{"compound": "NbTa3CuNa3O12", "space_group": "R3", "method": "r²SCAN", "volume per atom [Å³/atom]": 12}
{"compound": "Sn2Rh3Y", "space_group": "P6/mmm", "method": "r²SCAN", "volume per atom [Å³/atom]": 19}
{"compound": "Bi8MgCa15I8", "space_group": "Pc", "method": "r²SCAN+rVV10", "volume per atom [Å³/atom]": 34}
{"compound": "Nb2RuPt", "space_group": "P4/mmm", "method": "r²SCAN", "volume per atom [Å³/atom]": 16}
{"compound": "ZrBaP2", "space_group": "P6_3/mmc", "method": "r²SCAN", "volume per atom [Å³/atom]": 25}
{"compound": "Os2Ni37O40", "space_group": "P-1", "method": "r²SCAN+U", "volume per atom [Å³/atom]": 9}
{"compound": "K2CsSiF7", "space_group": "P4/mbm", "method": "r²SCAN+rVV10", "volume per atom [Å³/atom]": 15}
{"compound": "Be4Ca3P4F2", "space_group": "I4/mmm", "method": "r²SCAN", "volume per atom [Å³/atom]": 15}
{"compound": "CaLiNaI4", "space_group": "P2/m", "method": "r²SCAN", "volume per atom [Å³/atom]": 36}
{"compound": "PbCa2O4", "space_group": "Fd-3m", "experiment": "PbCa2O4 (Pbam): volume 13.73 Å³/atom (diffraction)", "method": "r²SCAN", "volume per atom [Å³/atom]": 15}
{"compound": "Sc10Zr5Ru10Ag9Si", "space_group": "I4", "method": "r²SCAN", "volume per atom [Å³/atom]": 18}
{"compound": "YSbI6", "space_group": "R3", "method": "r²SCAN+rVV10", "volume per atom [Å³/atom]": 42}
{"compound": "Nb9Li7O18", "space_group": "P-62m", "method": "r²SCAN", "volume per atom [Å³/atom]": 10}
{"compound": "Al3CuNi", "space_group": "P3m1", "method": "r²SCAN", "volume per atom [Å³/atom]": 14}
{"compound": "Ta4Zr5C5N4", "space_group": "R-3m", "method": "r²SCAN", "volume per atom [Å³/atom]": 12}
{"compound": "GaInAs2", "space_group": "P-42c", "method": "r²SCAN+rVV10", "volume per atom [Å³/atom]": 25}
{"compound": "LiTi7V7O28S", "space_group": "P1", "method": "r²SCAN+U", "volume per atom [Å³/atom]": 12}
{"compound": "Bi2MgS4", "space_group": "C2/m", "method": "HSE", "volume per atom [Å³/atom]": 25}
{"compound": "Cs3SbO4", "space_group": "Pmmn", "method": "r²SCAN", "volume per atom [Å³/atom]": 26}
{"compound": "HfMgCa5O8", "space_group": "Immm", "method": "HSE", "volume per atom [Å³/atom]": 14}
{"compound": "Pt2Ni9W", "space_group": "C2/m", "method": "r²SCAN", "volume per atom [Å³/atom]": 12}
{"compound": "Zn2IrHf", "space_group": "Fm-3m", "method": "r²SCAN", "volume per atom [Å³/atom]": 15}
{"compound": "Sr3B2O6", "space_group": "R-3c", "experiment": "volume 13.48 Å³/atom (diffraction)", "method": "r²SCAN", "volume per atom [Å³/atom]": 13}
{"compound": "BaAcSiO3N", "space_group": "P21/c", "method": "r²SCAN", "volume per atom [Å³/atom]": 16}
{"compound": "HgSi2O4", "space_group": "R-3m", "method": "HSE", "volume per atom [Å³/atom]": 23}
{"compound": "KAlTa4Te4", "space_group": "C222", "method": "r²SCAN+rVV10", "volume per atom [Å³/atom]": 36}
{"compound": "Ca2PbZrO6", "space_group": "P21/c", "method": "r²SCAN", "volume per atom [Å³/atom]": 13}
{"compound": "Sc2Al2S2F7", "space_group": "I4/mmm", "method": "SCAN", "volume per atom [Å³/atom]": 14}
{"compound": "Au", "space_group": "R-3m", "experiment": "Au (Fm-3m): volume 16.96 Å³/atom (diffraction)", "method": "r²SCAN+rVV10", "volume per atom [Å³/atom]": 18}
{"compound": "TaLa2SrS6Cl", "space_group": "P2_1", "method": "r²SCAN", "volume per atom [Å³/atom]": 26}
{"compound": "NiMoO4", "space_group": "R-3", "method": "r²SCAN+U+rVV10", "volume per atom [Å³/atom]": 13}
{"compound": "SnPtNi", "space_group": "P6_3/mmc", "method": "r²SCAN", "volume per atom [Å³/atom]": 15}